Computed values

formula, space group, functional, remark, result, experiment
Mo₄Y₂O₁₅, P2₁/c, r²SCAN, -, lattice thermal conductivity along a at 300 K by the Boltzmann equation in r2SCAN 1.13 W/(m K); lattice thermal conductivity along b at 300 K by the Boltzmann equation in r2SCAN 1.33 W/(m K); lattice thermal conductivity along c at 300 K by the Boltzmann equation in r2SCAN 0.97 W/(m K); free path beyond which half of the heat is carried at 300 K by the Boltzmann equation in r2SCAN 14.8 nm; mean lattice thermal conductivity with one isotope of each element at 300 K by the Boltzmann equation in r2SCAN 1.13 W/(m K); share of the heat-carrying phonons' scattering that is by four-phonon collisions at 300 K by the Boltzmann equation in r2SCAN 32.6 %, -
TiRu₂Ge, P6₃/mmc, r²SCAN, "without scattering by electrons; metallic, and in good metals electrons carry most of the heat; the lattice part leaves out scattering by electrons, so may be too high", lattice thermal conductivity along a at 300 K by the Boltzmann equation in r2SCAN 2.23 W/(m K); lattice thermal conductivity along b at 300 K by the Boltzmann equation in r2SCAN 2.23 W/(m K); lattice thermal conductivity along c at 300 K by the Boltzmann equation in r2SCAN 2.80 W/(m K); mean lattice thermal conductivity with one isotope of each element at 300 K by the Boltzmann equation in r2SCAN 2.43 W/(m K); lattice thermal conductivity in its best direction at 300 K by the Boltzmann equation in r2SCAN 2.80 W/(m K), "TiRu2Ge (Fm-3m): thermal conductivity = 11.2 W/(m K) (polycrystal, 300 K, less the electrons' part, PPMS thermal transport)"
HfCa₆O₈, Fm-3m, r²SCAN, -, lattice thermal conductivity along a at 300 K by the Boltzmann equation in r2SCAN 7.53 W/(m K); lattice thermal conductivity along b at 300 K by the Boltzmann equation in r2SCAN 7.53 W/(m K); lattice thermal conductivity along c at 300 K by the Boltzmann equation in r2SCAN 7.53 W/(m K); free path beyond which half of the heat is carried at 300 K by the Boltzmann equation in r2SCAN 52.8 nm; mean lattice thermal conductivity with one isotope of each element at 300 K by the Boltzmann equation in r2SCAN 7.59 W/(m K); share of the heat-carrying phonons' scattering that is by four-phonon collisions at 300 K by the Boltzmann equation in r2SCAN 4.2 %, -
Ag₃LiSi₂O₆, C2/m, r2SCAN+rVV10, -, lattice thermal conductivity along a at 300 K by the Boltzmann equation in r2SCAN 25.73 W/(m K); lattice thermal conductivity along b at 300 K by the Boltzmann equation in r2SCAN 23.76 W/(m K); lattice thermal conductivity along c at 300 K by the Boltzmann equation in r2SCAN 39.50 W/(m K); free path beyond which half of the heat is carried at 300 K by the Boltzmann equation in r2SCAN 73.9 nm; mean lattice thermal conductivity with one isotope of each element at 300 K by the Boltzmann equation in r2SCAN 30.39 W/(m K); share of the heat-carrying phonons' scattering that is by four-phonon collisions at 300 K by the Boltzmann equation in r2SCAN 8.8 %, -
CuGa3P2Se2, P-4m2, r²SCAN, -, lattice thermal conductivity along a at 300 K by the Boltzmann equation in r2SCAN 12.40 W/(m K); lattice thermal conductivity along b at 300 K by the Boltzmann equation in r2SCAN 12.40 W/(m K); lattice thermal conductivity along c at 300 K by the Boltzmann equation in r2SCAN 6.71 W/(m K); free path beyond which half of the heat is carried at 300 K by the Boltzmann equation in r2SCAN 163.6 nm; mean lattice thermal conductivity with one isotope of each element at 300 K by the Boltzmann equation in r2SCAN 10.71 W/(m K); share of the heat-carrying phonons' scattering that is by four-phonon collisions at 300 K by the Boltzmann equation in r2SCAN 13.3 %, -
MgGeN2, Pca21, r2SCAN+rVV10, -, lattice thermal conductivity along a at 300 K by the Boltzmann equation in r2SCAN 48.75 W/(m K); lattice thermal conductivity along b at 300 K by the Boltzmann equation in r2SCAN 49.49 W/(m K); lattice thermal conductivity along c at 300 K by the Boltzmann equation in r2SCAN 45.23 W/(m K); free path beyond which half of the heat is carried at 300 K by the Boltzmann equation in r2SCAN 255.1 nm; mean lattice thermal conductivity with one isotope of each element at 300 K by the Boltzmann equation in r2SCAN 52.20 W/(m K); share of the heat-carrying phonons' scattering that is by four-phonon collisions at 300 K by the Boltzmann equation in r2SCAN 1.6 %, -
zincblende BP, F-43m, r²SCAN, -, lattice thermal conductivity along a at 300 K by the Boltzmann equation in r2SCAN 469.91 W/(m K); lattice thermal conductivity along b at 300 K by the Boltzmann equation in r2SCAN 469.91 W/(m K); lattice thermal conductivity along c at 300 K by the Boltzmann equation in r2SCAN 469.91 W/(m K); free path beyond which half of the heat is carried at 300 K by the Boltzmann equation in r2SCAN 632.1 nm; mean lattice thermal conductivity with one isotope of each element at 300 K by the Boltzmann equation in r2SCAN 523.36 W/(m K); share of the heat-carrying phonons' scattering that is by four-phonon collisions at 300 K by the Boltzmann equation in r2SCAN 2.0 %, "thermal conductivity = 4.6 W/(cm K) (zincblende), thermal conductivity = 490 W/(m K) (295 K, time-domain thermoreflectance)"
ZnCd₂HgMg₄Sb₁₆, P1, r2SCAN+rVV10, -, lattice thermal conductivity along a at 300 K by the Boltzmann equation in r2SCAN 1.86 W/(m K); lattice thermal conductivity along b at 300 K by the Boltzmann equation in r2SCAN 1.78 W/(m K); lattice thermal conductivity along c at 300 K by the Boltzmann equation in r2SCAN 2.72 W/(m K); free path beyond which half of the heat is carried at 300 K by the Boltzmann equation in r2SCAN 106.8 nm; mean lattice thermal conductivity with one isotope of each element at 300 K by the Boltzmann equation in r2SCAN 2.13 W/(m K); share of the heat-carrying phonons' scattering that is by four-phonon collisions at 300 K by the Boltzmann equation in r2SCAN 15.6 %, -
Bi₂CdCa₂, Cmc2₁, r2SCAN+rVV10, -, lattice thermal conductivity along a at 300 K by the Boltzmann equation in r2SCAN 0.70 W/(m K); lattice thermal conductivity along b at 300 K by the Boltzmann equation in r2SCAN 0.52 W/(m K); lattice thermal conductivity along c at 300 K by the Boltzmann equation in r2SCAN 0.49 W/(m K); free path beyond which half of the heat is carried at 300 K by the Boltzmann equation in r2SCAN 13.3 nm; mean lattice thermal conductivity with one isotope of each element at 300 K by the Boltzmann equation in r2SCAN 0.57 W/(m K); share of the heat-carrying phonons' scattering that is by four-phonon collisions at 300 K by the Boltzmann equation in r2SCAN 26.1 %, -
MoSc₆O₁₂, R-3, r²SCAN, -, lattice thermal conductivity along a at 300 K by the Boltzmann equation in r2SCAN 4.32 W/(m K); lattice thermal conductivity along b at 300 K by the Boltzmann equation in r2SCAN 4.32 W/(m K); lattice thermal conductivity along c at 300 K by the Boltzmann equation in r2SCAN 5.77 W/(m K); free path beyond which half of the heat is carried at 300 K by the Boltzmann equation in r2SCAN 30.0 nm; mean lattice thermal conductivity with one isotope of each element at 300 K by the Boltzmann equation in r2SCAN 4.81 W/(m K); share of the heat-carrying phonons' scattering that is by four-phonon collisions at 300 K by the Boltzmann equation in r2SCAN 13.5 %, -
GaBeBO₄, I2₁2₁2₁, r²SCAN, -, lattice thermal conductivity along a at 300 K by the Boltzmann equation in r2SCAN 29.43 W/(m K); lattice thermal conductivity along b at 300 K by the Boltzmann equation in r2SCAN 34.46 W/(m K); lattice thermal conductivity along c at 300 K by the Boltzmann equation in r2SCAN 31.90 W/(m K); free path beyond which half of the heat is carried at 300 K by the Boltzmann equation in r2SCAN 107.8 nm; mean lattice thermal conductivity with one isotope of each element at 300 K by the Boltzmann equation in r2SCAN 32.66 W/(m K); share of the heat-carrying phonons' scattering that is by four-phonon collisions at 300 K by the Boltzmann equation in r2SCAN 2.2 %, -
CaPt3O6, Immm, r²SCAN, -, lattice thermal conductivity along a at 300 K by the Boltzmann equation in r2SCAN 12.94 W/(m K); lattice thermal conductivity along b at 300 K by the Boltzmann equation in r2SCAN 12.50 W/(m K); lattice thermal conductivity along c at 300 K by the Boltzmann equation in r2SCAN 10.56 W/(m K); free path beyond which half of the heat is carried at 300 K by the Boltzmann equation in r2SCAN 65.1 nm; mean lattice thermal conductivity with one isotope of each element at 300 K by the Boltzmann equation in r2SCAN 12.07 W/(m K); share of the heat-carrying phonons' scattering that is by four-phonon collisions at 300 K by the Boltzmann equation in r2SCAN 7.3 %, -
Be₃ZnTe₄, P-43m, r²SCAN, -, lattice thermal conductivity along a at 300 K by the Boltzmann equation in r2SCAN 24.36 W/(m K); lattice thermal conductivity along b at 300 K by the Boltzmann equation in r2SCAN 24.36 W/(m K); lattice thermal conductivity along c at 300 K by the Boltzmann equation in r2SCAN 24.36 W/(m K); free path beyond which half of the heat is carried at 300 K by the Boltzmann equation in r2SCAN 140.9 nm; mean lattice thermal conductivity with one isotope of each element at 300 K by the Boltzmann equation in r2SCAN 27.52 W/(m K); share of the heat-carrying phonons' scattering that is by four-phonon collisions at 300 K by the Boltzmann equation in r2SCAN 7.6 %, -
AlInAg₂O₄, P-3m1, r²SCAN, -, lattice thermal conductivity along a at 300 K by the Boltzmann equation in r2SCAN 14.38 W/(m K); lattice thermal conductivity along b at 300 K by the Boltzmann equation in r2SCAN 14.38 W/(m K); lattice thermal conductivity along c at 300 K by the Boltzmann equation in r2SCAN 18.01 W/(m K); free path beyond which half of the heat is carried at 300 K by the Boltzmann equation in r2SCAN 40.8 nm; mean lattice thermal conductivity with one isotope of each element at 300 K by the Boltzmann equation in r2SCAN 15.71 W/(m K); share of the heat-carrying phonons' scattering that is by four-phonon collisions at 300 K by the Boltzmann equation in r2SCAN 12.7 %, -
BiScSe3, P21/m, r2SCAN+rVV10, -, lattice thermal conductivity along a at 300 K by the Boltzmann equation in r2SCAN 1.54 W/(m K); lattice thermal conductivity along b at 300 K by the Boltzmann equation in r2SCAN 2.86 W/(m K); lattice thermal conductivity along c at 300 K by the Boltzmann equation in r2SCAN 1.35 W/(m K); free path beyond which half of the heat is carried at 300 K by the Boltzmann equation in r2SCAN 37.2 nm; mean lattice thermal conductivity with one isotope of each element at 300 K by the Boltzmann equation in r2SCAN 1.98 W/(m K); share of the heat-carrying phonons' scattering that is by four-phonon collisions at 300 K by the Boltzmann equation in r2SCAN 8.7 %, -
Bi₂Al₉CaSb₇Te, R3m, r²SCAN, -, lattice thermal conductivity along a at 300 K by the Boltzmann equation in r2SCAN 16.43 W/(m K); lattice thermal conductivity along b at 300 K by the Boltzmann equation in r2SCAN 16.43 W/(m K); lattice thermal conductivity along c at 300 K by the Boltzmann equation in r2SCAN 3.78 W/(m K); free path beyond which half of the heat is carried at 300 K by the Boltzmann equation in r2SCAN 87.6 nm; mean lattice thermal conductivity with one isotope of each element at 300 K by the Boltzmann equation in r2SCAN 12.69 W/(m K); share of the heat-carrying phonons' scattering that is by four-phonon collisions at 300 K by the Boltzmann equation in r2SCAN 25.4 %, -